Computed values

strontium orthovanadate (Sr3V2O8) (R-3m), Rb_Sr defect (6-fold site), 1/12 substitution
functional: DFT (LDA)
remark: doubtful: the moment doesn't fit the electron count, so bands are partly filled on this k-mesh
net spin moment of the cell: 0.766 μB
largest spin moment on one atom: 0.044 μB

KNaHg2Br6(11-20) slab (R-3), 3.6-Å-thick slab
functional: DFT-r2SCAN
surface energy: 0.10 J/m2

InGa3PAs3(010) slab (P1), 8.1-Å-thick slab
functional: DFT (LDA)
electron affinity: 4.18 eV

wurtzite ZnO (P63mc)
functional: DFT-r2SCAN
volume: 11.8 Å³/atom
experimental value: volume = 11.90 Å³/atom (298 K, diffraction)

UNi4Al (F-43m), neutral Ni_Al defect, supercell size: 24 atoms
functional: DFT-HSE06
density of states within about 0.4 eV of the Fermi level: 0.675 states/eV per atom

BeCd4Te5 (I-4), Zn_Cd defect, 1/12 substitution
functional: DFT-r2SCAN
substitution energy: 0.05 eV

ZrIn2, (001) film, around 14 angstroms thick, outermost indium swapped out for zinc
functional: HISS
work function: 3.84 eV

Pb2SSe (P4/nmm), (101) surface, 12.3 Å film
functional: DFT-HSE06
calculated band gap: 1.27 eV
experimental value: bulk PbS0.5Se0.5 (alloy, Fm-3m): band gap = 0.33 eV (300 K)